[PBE] InCo3N in Pm-3m, No. 221, [111] axis strained uniaxially by -1%: V/N = 11.4 A^3/atom
[PBE] CaCO3 in Pnma, No. 62, (010) plane strained biaxially by +2%: V/N = 13.2 A^3/atom; vs measured: unstrained CaCO3 (Pnma): volume 11.35 Å³/atom (diffraction)